DFT results

Compound & Symmetry & Case & Method & Computed VBM–CBM gap [eV] & experiment \\
\hline
rhombohedral RbNa2P & R-3m & - & CAM-B3LYP & 3.11 & - \\
AlBAs2 & R3m & at 20 GPa & PBE0 & 1.21 & - \\
trigonal In3AlN3P & P3m1 & - & WC & 0.00 & - \\
HfZr2SiO8 & I-42m & - & HSE & 5.73 & - \\
tetragonal LiBO2 & I-42d & - & GGA-PBEsol & 7.16 & LiBO2 (P21/c): optical gap 7.56 eV (vacuum-UV transmission cutoff) \\
monoclinic TaNbWC2 & P2/m & - & HSE & 0.00 & - \\
tetragonal In2SeCl4 & I4/mmm & - & B1WC & 2.45 & - \\
rhombohedral K3YI6 & R-3 & - & LAK & 3.91 & - \\
rhombohedral perovskite LaAlO3 & - & +2.4% strain along [1-100], no Poisson relaxation & HSE & 5.13 & unstrained LaAlO3 (R-3c): band gap 5.6 eV (single crystal, optical measurement) \\
trigonal In5GaN6 & P31m & - & GW (G0W0 from HSE06) & 0.85 & - \\
BiIn & P4/mmm & - & HSE & 0.00 & - \\
HP-Bi2O3 & P31c & +1.6% biaxial strain in the (0001) plane & r2SCAN0+SOC & 3.73 & unstrained Bi2O3 (cubic): band gap 2.9 eV (300 K, approximate) \\